Simulation summary

We ran r2SCAN+rVV10 with HSE06 band edges on CuNbO₃ (021) on BaHCl (101) and found that its valence offset (film less substrate) is 0.994 eV and its conduction offset (film less substrate) is -1.20 eV.
We ran r2SCAN+rVV10 on P-3m1 SrZn2P2(10-11) on P42/mnm SnO2(100) and found that its work of separation is 0.856 J/m², its shortest distance across is 2.09 Å and its interface dipole is -1.91 eV.
We ran r2SCAN+rVV10 on CdTe (110) grown on NaInS₂ (101̄4) and found that its work of separation is 0.243 J/m², its shortest distance across is 2.76 Å and its interface dipole is 0.209 eV.
We ran r2SCAN+rVV10 with HSE06 band edges on KPrTe₂ (101̄4) covered by Al (111) (remark: this method failed a lab check: a barrier's change between two metals on one substrate; 4f levels left out) and found that its electron barrier is 0.593 eV and its hole barrier is 1.01 eV.
When Ba (110) in contact with Ti₂N (110) (anti-rutile structure) is calculated with r2SCAN+rVV10, the work of separation is 1.73 J/m², the work of adhesion (at most twice the metal's surface energy) is 0.798 J/m², the contact angle is 0 degrees and the spacing is 2.34 Å.
We ran r2SCAN+rVV10 on SnSe (010) [Cmcm] grown on ZnTe (110), fit 2 and found that its work of separation is 0.297 J/m², its shortest distance across is 3.27 Å and its interface dipole is -0.257 eV.
We ran r2SCAN+rVV10 on Fe (100) grown on CdTe (100) (remark: this method failed a lab check: work of separation) and found that its work of separation is 1.72 J/m².
We ran r2SCAN+rVV10 with HSE06 band edges on Rb₂PtCl₆ (111) covered by Ru (0001) (remark: this method failed a lab check: a barrier's change between two metals on one substrate) and found that its electron barrier is 1.15 eV and its hole barrier is 1.86 eV.
We ran r2SCAN+rVV10 on I4/mmm TaNi2(110) on Pnma InSbS3(001) and found that its shortest distance across is 2.15 Å and its interface dipole is 0.210 eV.
When BeS (110) on CuAlTe₂ (110) is calculated with r2SCAN+rVV10 with HSE06 band edges, the valence offset (film less substrate) is -1.89 eV and the conduction offset (film less substrate) is 0.0763 eV.
We ran r2SCAN+rVV10 on Pnma PtSi(100) on Pm-3m SrTiO3(110), fit 2 and found that its shortest distance across is 1.63 Å and its interface dipole is 1.12 eV.
When a HfNI/SnS heterobilayer is calculated with HSE06 with r2SCAN's spin-orbit shift, the calculated lower sheet's gap is 2.13 eV and the calculated upper sheet's gap is 1.37 eV.
We ran r2SCAN+rVV10 on ThTe [#221] and found that its volume is 28.4 Å³/atom. When it is measured, the volume is 28.27 Å³/atom (diffraction).
When Ru (0001) in contact with ZrO₂ (100) (polar orthorhombic hafnia structure) is calculated with r2SCAN+rVV10 (remark: this method failed a lab check: a work of adhesion's change between two substrates), the work of separation is 1.82 J/m², the work of adhesion (at most twice the metal's surface energy) is 1.82 J/m² and the contact angle is 116 degrees.
We ran r2SCAN+rVV10 on HfB₂ (101̄1) grown on ScAuSn (110) and found that its shortest distance across is 2.41 Å and its interface dipole is 0.0836 eV.
When Ir (001) in contact with ThO₂ (110) (fluorite structure) is calculated with r2SCAN+rVV10 (remark: this method failed a lab check: a work of adhesion's change between two substrates), the work of separation is 1.66 J/m², the work of adhesion (at most twice the metal's surface energy) is 1.66 J/m² and the contact angle is 122 degrees.